Q: What does MACE-MPA-0 (machine-learned potential) give for orthorhombic PtPd3Ni2Si3 in Amm2, #38?
A: The volume per atom is 13.4 A^3/atom.

Task: estimate the CHGNet 0.3.0 (machine-learned potential) result for cubic Hf4CN3 in Pm-3m, #221.
Answer: volume per atom 11.9 A^3/atom

Q: What does PET-MAD-S 1.6+D3(BJ) (machine-learned potential) give for Ga4Te3Se in P3m1?
A: The volume per atom is 28.8 A^3/atom.

Task: estimate the DFT (r2SCAN) result for orthorhombic WMo in Pmm2, #25.
Answer: volume per atom 15.8 A^3/atom

Task: estimate the DFT (r2SCAN) result for Zn2Ge2As3P in C2.
Answer: volume per atom 21.8 A^3/atom

Q: What does PET-OMAD-S (machine-learned potential) give for cubic IrInBi in F-43m, #216?
A: The volume per atom is 22.7 A^3/atom.

In the lab, Se (P3121) shows a volume of 27.26 Å³/atom (diffraction).
Task: estimate the PET-OMAD-S+D3(BJ) (machine-learned potential) result for t-Se (remark: doubtful: it relaxed to a cell whose proportions differ from the given one's by over 8%).
Answer: volume per atom 22.4 A^3/atom

Task: estimate the DFT-LDA result for cubic Zn4S3O in P-43m, #215.
Answer: volume per atom 16.8 A^3/atom

In the lab, VC (Fm-3m) shows a volume of 9.14 Å³/atom (diffraction).
Q: What does SevenNet-0 (machine-learned potential) give for rock-salt VC in Fm-3m, #225?
A: The volume per atom is 9.0 A^3/atom.

Q: What does DFT (PBEsol) give for rhombohedral Y2CoAgBi2 in R3m, #160?
A: The volume per atom is 23.5 A^3/atom.

Q: What does SevenNet-0 (machine-learned potential) give for trigonal Cu2HfP2 in P-3m1, #164?
A: The volume per atom is 15.4 A^3/atom.

Task: estimate the DFT (PBEsol) result for tetragonal CoRhCu2Al8 in P422, #89.
Answer: volume per atom 14.4 A^3/atom

Task: estimate the PET-OMat-S (machine-learned potential) result for orthorhombic Ga3P2As in Imm2, #44.
Answer: volume per atom 21.8 A^3/atom

Q: What does MACE-MPA-0 (machine-learned potential) give for Na2TaNbO6 in P4/m?
A: The volume per atom is 12.4 A^3/atom.

Q: What does DFT-LDA give for monoclinic Sc4COCl4 in P2/m, #10?
A: The volume per atom is 16.3 A^3/atom.

Q: What does DFT (PBEsol) give for HfZrGeSi3N8 in Pm?
A: The volume per atom is 12.4 A^3/atom.

Task: estimate the DFT (PBE) result for Co2Ni4P3 in Amm2.
Answer: volume per atom 10.9 A^3/atom

Task: estimate the DFT (PBEsol) result for monoclinic Ta2Nb2C3 in Cm, #8.
Answer: volume per atom 12.2 A^3/atom

Q: What does DFT-LDA give for tetragonal Rb2TeBr5Cl in I4mm, #107?
A: The volume per atom is 30.7 A^3/atom.

In experiments on TiS2 (P-3m1), the volume is 18.96 Å³/atom (diffraction).
Task: estimate the PBE+D3(BJ) result for trigonal TiS2 in P-3m1, #164.
Answer: volume per atom 17.9 A^3/atom

Task: estimate the DFT (r2SCAN) result for tetragonal Ca2MgPbGe2 in P-4m2, #115.
Answer: volume per atom 27.9 A^3/atom

Task: estimate the MACE-MPA-0 (machine-learned potential) result for tetragonal Ba2TiSnO6 in P4/mmm, #123.
Answer: volume per atom 13.8 A^3/atom

As measured, BaTiO3 (Pm-3m) has a volume of 12.89 Å³/atom (diffraction).
Q: What does MACE-MPA-0 (machine-learned potential) give for cubic BaTiO3?
A: The volume per atom is 13.1 A^3/atom.

Task: estimate the DFT (PBEsol) result for orthorhombic Co2Ni2AsP3 in Pmm2, #25.
Answer: volume per atom 12.3 A^3/atom